Computed values

We ran r2SCAN meta-GGA on zincblende CuO (+2.4% [110] uniaxial strain) and found that its lowest zone-centre optic mode frequency (negative when imaginary) is 314.5 cm⁻¹.
We ran r2SCAN meta-GGA on Lu2NiZn (space group Amm2) and found that its crystallographic density Dx is 9.905 g/cm3, its nearest-neighbor distance averaged over all atoms is 2.705 Å, its unit cell dimension a is 4.303 Å, its unit-cell parameter b is 3.605 Å, its unit cell dimension c is 10.24 Å and its ⟨d⟩ from the Lu site to its 7 NNs is 2.885 Å.
When Ag2HgSnS2TeSe (space group P1) is calculated with rev-vdW-DF2, the alloy formation enthalpy from the C2 parent compounds Ag₂HgSnS₂Se₂ and Ag₂HgSnS₂Te₂ is 1.781 meV per atom.
We ran PET-OMat-S (machine-learned potential) on w-BN ((11-20) plane strained biaxially by -1%) and found that its Tr(κL)/3 at room temperature is 693.8 W/mK, its κL (⊥ c, 300 K) is 712.0 W/mK, its lattice thermal conductivity κL along c at room temperature is 657.4 W/mK and its directionally averaged lattice thermal conductivity at room temperature without isotope scattering is 1273 W/mK. Measurements on unstrained BN (F-43m) find a thermal conductivity of 760 W/(m K) (300 K). Measurements on unstrained BN (P63/mmc) find a thermal conductivity of 420 W/(m K) (in the basal plane, 295 K, time-domain thermoreflectance) and a thermal conductivity of 3.3 W/(m K) (along c, 295 K, thermoreflectance).
We ran r2SCAN meta-GGA on ordered MgBiS₂I₀.₅Br₀.₅ (space group No. 8) and found that its ΔHf is -1.07 eV atom⁻¹.
We ran LDA+SOC on rocksalt SnTe and found that its computed energy band gap is 0.20 eV. Experiment gives it a band gap of 0.18 eV.
We ran r2SCAN meta-GGA on LaNiO₄ (space group No. 2) (remark: doubtful: this method may have relaxed the cell to another structure than the given one) and found that its lowest zone-centre optic mode frequency (negative when imaginary) is 82.66 cm⁻¹.
We ran rVV10 on In3Ga5Se5S3 (space group P3m1) and found that its ΔHf is -0.57 eV atom⁻¹.